| Compound | Space group | System | Method | Calculated band gap [eV] | lab value |
|---|---|---|---|---|---|
| linzhiite (iron disilicide) | - | - | DFT (PBEsol) | 0.00 | FeSi2 (Cmce): band gap = 0.87 eV (direct, optical absorption) |
| Co2 Cu1 Ni2 | - | thin (101̄0)-oriented layer, about 8 Å thick (on the ordered crystal's own axes) | HSE06 hybrid DFT | 0.00 | - |
| orthorhombic Ca3 Cu2 O5 | Immm, no. 71 | - | WC | 0.00 | - |
| rhombohedral ordered In₀.₂₅Ga₀.₇₅As₀.₂₅Sb₀.₇₅ (112̄0) | R3m, no. 160 | 6.5 Å film | HSE06 hybrid DFT | 0.67 | - |
| orthorhombic Si6 Ti1 V2 | C222, no. 21 | - | DFT-LDA | 0.00 | - |
| chalcopyrite GaAlAs2 | I-42d | (110) surface, 14.0 Å film | r2SCAN meta-GGA | 1.15 | - |
| CaPtH4 | Immm | (100) surface, 9.6 Å film | HISS+SOC | 2.55 | - |
| tetragonal ordered Mg₀.₅Cd₀.₂₅Zn₀.₂₅Se (100) | I4̄2m, no. 121 | 8.9 Å film | r2SCAN meta-GGA | 0.62 | - |
| tetragonal Al2 Ga1 Mn1 (100) | I4/mmm, no. 139 | 3.7 Å film | DFT (PBEsol) | 0.00 | - |
| monoclinic Bi1 La4 P2 Te1 | P2/m, no. 10 | - | HSE12s | 0.00 | - |
| orthorhombic ordered Cs₀.₇₅Na₀.₂₅Te | Immm, no. 71 | - | HISS+SOC | 1.11 | - |
| hexagonal Ca3 Ga3 Ge1 Pd2 (101̄0) | P6̄2m, no. 189 | 6.3 Å film | HSE06 hybrid DFT | 0.00 | - |
| monoclinic Br3 Li1 Sn1 | P2₁/m, no. 11 | - | DFT (PBEsol) | 2.34 | - |
| monoclinic strontium pyrotantalate (110) | C2/m, no. 12 | 5.6 Å film | HSE12s+SOC | 5.48 | bulk Sr2Ta2O7 (Cmcm): band gap = 4.6 eV |
| TiInNi2O6 | R3 | - | MGGAC | 0.00 | - |
| Nb1 Ru3 | - | thin (0001)-oriented layer, about 9 Å thick, with Cu for the outermost Ru | HSE06 hybrid DFT | 0.00 | - |